* hexagonal Zn2Sc2O5 [P6_3/mmc, no. 194], -1.5% biaxial strain in the (11-20) plane: PBE lattice constant a 3.345 Å, lattice constant c 22.78 Å, density 4.458 g/cm³, mean distance to the nearest neighbour 1.999 Å, shortest distance from Zn to its first shell of neighbours 1.969 Å, longest distance from Zn to its first shell of neighbours 2.043 Å
* tetragonal AgAuCu2In8 [P422, no. 89]: PBEsol lattice constant a 6.731 Å, lattice constant c 5.420 Å, density 9.133 g/cm³, mean distance to the nearest neighbour 2.821 Å
* rhombohedral CrNb3N4 [R-3m, no. 166]: PBE lattice constant a 3.084 Å, lattice constant c 30.05 Å, density 7.786 g/cm³, mean distance to the nearest neighbour 2.159 Å
* tetragonal ordered Al0.5Ga0.5P [P-4m2, no. 115], P-4m2 order with 67% unlike pairs: PBEsol lattice constant a 3.865 Å, lattice constant c 16.35 Å, density 3.236 g/cm³, mean distance to the nearest neighbour 2.364 Å
* tetragonal In2Ga2Al3P7 [I-4m2, no. 119], -1% uniaxial strain along [001]: PBEsol lattice constant a 3.954 Å, lattice constant c 38.65 Å, density 3.665 g/cm³, mean distance to the nearest neighbour 2.391 Å, shortest distance from P to its first shell of neighbours 2.367 Å, longest distance from P to its first shell of neighbours 2.513 Å
* rhombohedral Si5CGe4 [R3m, no. 160]: r²SCAN lattice constant a 3.775 Å, lattice constant c 46.37 Å, density 3.856 g/cm³, mean distance to the nearest neighbour 2.246 Å, shortest distance from C to its first shell of neighbours 1.901 Å, longest distance from C to its first shell of neighbours 1.901 Å
* orthorhombic PbSiGe2 [Pmm2, no. 25]: PBEsol lattice constant a 4.150 Å, lattice constant b 4.189 Å, lattice constant c 5.985 Å, density 6.073 g/cm³, mean distance to the nearest neighbour 2.517 Å, shortest distance from Si to its first shell of neighbours 2.463 Å
* ilmenite-type MgGeO3 [R-3], at 3 GPa: PBEsol lattice constant a 4.939 Å, lattice constant c 13.66 Å, density 5.004 g/cm³, mean distance to the nearest neighbour 1.893 Å [expt.: MgGeO3 (ilmenite, R-3) at ambient pressure: a = 4.936, c = 13.76 Å, density = 4.97 g/cm³]
* trigonal ordered Hg0.5Zn0.5Se [P3m1, no. 156], +2% biaxial strain in the (0001) plane: r²SCAN lattice constant a 4.253 Å, lattice constant c 34.12 Å, density 6.585 g/cm³, mean distance to the nearest neighbour 2.541 Å, shortest distance from Se to its first shell of neighbours 2.446 Å, longest distance from Se to its first shell of neighbours 2.663 Å
* orthorhombic Ti4Hf4CN7 [Amm2, no. 38], at 20 GPa: PBEsol lattice constant a 4.291 Å, lattice constant b 8.580 Å, lattice constant c 8.582 Å, density 10.67 g/cm³, mean distance to the nearest neighbour 2.109 Å, shortest distance from Hf to its first shell of neighbours 2.119 Å
* T2-MgAl2C2, -1.6% biaxial strain in the (11-20) plane: PBEsol lattice constant a 3.340 Å, lattice constant c 5.680 Å, density 3.060 g/cm³, mean distance to the nearest neighbour 2.078 Å, shortest distance from C to its first shell of neighbours 1.989 Å, longest distance from C to its first shell of neighbours 2.176 Å [expt.: unstrained MgAl2C2 (P-3m1): a = 3.377, c = 5.807 Å (single crystal, single-crystal X-ray diffraction)]
* Pt5NiGe3Si [Amm2], -3% uniaxial strain along [100]: PBEsol lattice constant a 7.144 Å, lattice constant b 3.515 Å, lattice constant c 12.10 Å, density 13.99 g/cm³, mean distance to the nearest neighbour 2.447 Å, shortest distance from Ge to its first shell of neighbours 2.445 Å